- Zr3NO in R-3, (0001) surface, 15.6 Å film: HISS calculated band gap 0.00 eV
- VFe2SnPb2 in No. 38: PBEsol+DMFT calculated band gap 0.00 eV
- RuCoCuAl(110) slab in No. 216, thickness t = 6.1 Å: HISS calculated band gap 0.00 eV
- KRb2Sn2Cl8 in P-1: r2SCAN calculated band gap 0.00 eV
- Au2Cu8Ge(100) slab in No. 12, thickness t = 12.6 Å: HSE06 calculated band gap 0.00 eV
- Ba2SeS3 in No. 1: HSE06@PBE calculated band gap 1.96 eV
- ZnBi2O4(010) slab in No. 12, thickness t = 6.8 Å: BEEF-vdW calculated band gap 2.45 eV
- NbW2Mo2S10 in No. 8, 2D sheet, thickness of 2 layers: rVV10 calculated band gap 0.00 eV
- Nb2Sn3S7Se3 in No. 8, 2D sheet, layer number N = 1: SG4 (remark: doubtful: the gap is so narrow that the bands may be crossed or inverted) calculated band gap 0.08 eV
- NdPdPb2 in Cmcm: HSE06 calculated band gap 0.00 eV
- Ta5Nb4Pt, (110) slab, slab thickness ca. 9 Å, Miller indices {110} in the underlying cubic lattice, Zr substitution at the outermost Nb positions: BEEF-vdW calculated band gap 0.00 eV
- Nb4N5 in I4/m, (110) surface, 19.3 Å film: LDA calculated band gap 0.00 eV
- ZrVAg in P4/nmm, (101) surface, 11.8 Å film: HSE06 calculated band gap 0.00 eV
- Hf2Zr2N3(001) slab in No. 12, thickness t = 10.8 Å: HSE12s+SOC calculated band gap 0.00 eV
- PdSnSe2, (11-20) film, about 8 Å thick (on the ordered crystal's own axes): HSE06 calculated band gap 0.00 eV
- LaBS3(100) slab in No. 11, thickness t = 5.0 Å: HISS calculated band gap 3.22 eV [measured: bulk LaBS3 (Pna21): band gap = 2.9 eV (powder, diffuse reflectance)]
- In2AlPAs2 in I-4m2, (100) surface, 6.2 Å film: HSE06 calculated band gap 1.01 eV
- BaCaPb in No. 129: N12-SX calculated band gap 0.44 eV
- Y3ZnAl2 in No. 164: HSE06 calculated band gap 0.00 eV
- SrGaAlSe4(100) slab in No. 125, thickness t = 7.7 Å: HISS calculated band gap 3.83 eV
- BaPd2Al5(010) slab in No. 71, thickness t = 18.3 Å: HISS calculated band gap 0.00 eV
- TiIrP in No. 189: r2SCAN calculated band gap 0.00 eV
- RbAgC2 in P4/mmm: N12-SX calculated band gap 3.47 eV
- BPSe4 in I-4, (100) surface, 5.6 Å film: optB86b-vdW calculated band gap 1.41 eV
- WInO4 in Cmmm, (010) surface, 7.0 Å film: HSEsol calculated band gap 0.00 eV
- BaAg2In2 in P4/nmm, (100) surface, 9.5 Å film: WC calculated band gap 0.00 eV
- Rb2CdSn in No. 63: HSE06 calculated band gap 0.48 eV
- CaCdFe2Ge4O12 in No. 5: r2SCAN calculated band gap 0.00 eV
- Ru2PtAl3 in Cmmm, (010) surface, 12.6 Å film: HSE06 calculated band gap 0.00 eV
- HPbOI in No. 12, 2D sheet, thickness of 2 layers: HSE06 calculated band gap 2.94 eV
- HfB in No. 63: HSE06 calculated band gap 0.00 eV [measured: HfB (phase not stated): band gap = 0 eV (a metal, no gap)]
- Sr2SnO4 in No. 64: PBE0 calculated band gap 5.32 eV [measured: optical gap = 4.6 eV (roughly, at an unstated temperature, by optical absorption)]